{"compound": "BaPdCuSb2", "space_group": "P4/nmm", "system": "(100) surface, 7.0 Å film", "method": "DFT-LDA", "remark": "doubtful: it includes the strain energy of another functional's geometry", "surface energy [J/m2]": 0.92}
{"compound": "HfCu4Zn", "space_group": "F-43m", "system": "neutral Hf monovacancy (V_Hf), simulation box of 24 atoms", "method": "HSE", "DOS near EF (about ±0.4 eV) [states/eV per atom]": 0.340}
{"compound": "TaAs2", "space_group": "C2/m", "method": "GGA-PBEsol", "average volume per atom [A^3/atom]": 17.6}
{"compound": "V5Al", "space_group": "Cmmm", "method": "HSEsol", "DOS near EF (about ±0.4 eV) [states/eV per atom]": 0.591, "Voigt–Reuss–Hill shear modulus [GPa]": 69.94, "polycrystalline Young's modulus (Hill) [GPa]": 187.5, "Hill-averaged Poisson ratio": 0.341, "longitudinal wave speed cL in a polycrystal [km/s]": 6.972, "aggregate shear-wave velocity VS [km/s]": 3.428}
{"compound": "Rb3NiO2", "space_group": "P42/mnm", "method": "HSE", "highest spin moment of any atom [Bohr magnetons]": 0.941}
{"compound": "BaZrO3", "space_group": "I4/mcm", "method": "HISS", "computed widest gap in the density of states around EF [eV]": 5.555, "computed energy gap between occupied and unoccupied states [eV]": 5.555, "experiment": "BaZrO3 (perovskite, Pm-3m): band gap 5.0 eV (powder, optical spectroscopy)"}
{"compound": "Fe2Pd8Ag", "space_group": "C2/m", "method": "HSE", "remark": "doubtful: it includes the strain energy of another functional's geometry", "formation energy per atom [eV atom⁻¹]": -0.26}
{"compound": "Pb2FeTaO6", "space_group": "I4/m", "system": "(100) surface, 11.2 Å film", "method": "GGA-PBEsol", "remark": "not the ground state", "EA [eV]": 4.90}
{"compound": "Ba6NO3F2", "space_group": "C2/m", "method": "r²SCAN", "DOS near EF (about ±0.4 eV) [states/eV per atom]": 0.195}
{"compound": "monoclinic Sr2SiO4", "system": "Ru substituting for Sr (Ru_Sr) (17-fold site), substitution level 1/8", "method": "PBEsol+DMFT", "largest local d moment surviving at long times in the paramagnet [Bohr magnetons]": 3.731, "maximum short-time (τ = 0) d-shell moment [Bohr magnetons]": 3.765}
{"compound": "Fe4CoSi", "space_group": "P4/mmm", "method": "r²SCAN+rVV10", "DOS near EF (about ±0.2 eV) [states/eV per atom]": 0.545, "DOS spin polarization near EF [%]": -38.21, "highest spin moment of any atom [Bohr magnetons]": 2.969}
{"compound": "ScSbSe2Te", "system": "neutral Se vacancy (next to 2 Sb and 1 Sc) in a sheet, 30-atom cell", "method": "DFT-LDA", "remark": "doubtful", "valence band maximum below the vacuum level [eV]": 4.66}
{"compound": "Rb2PbTe2", "space_group": "Ibam", "system": "neutral Pb monovacancy (V_Pb), simulation box of 30 atoms", "method": "DFT-LDA", "remark": "doubtful: the moment doesn't fit the electron count, so bands are partly filled on this k-mesh", "computed widest gap in the density of states around EF [eV]": 1.215, "computed energy gap between occupied and unoccupied states [eV]": 0.000}
{"compound": "Co8NiAg", "space_group": "P3m1", "method": "optB86b-vdW", "remark": "doubtful: it includes the strain energy of another functional's geometry", "formation energy per atom [eV atom⁻¹]": 0.12}
{"compound": "BeZnTe2", "space_group": "Pmc21", "method": "GGA-PBEsol", "computed minimum direct band gap [eV]": 1.862}
{"compound": "Eu2O2S", "space_group": "P-3m1", "system": "(10-11) facet, d_slab = 5.9 Å", "method": "r²SCAN", "DOS near EF (about ±0.2 eV) [states/eV per atom]": 0.599, "DOS spin polarization near EF [%]": 99.88, "highest spin moment of any atom [Bohr magnetons]": 6.167}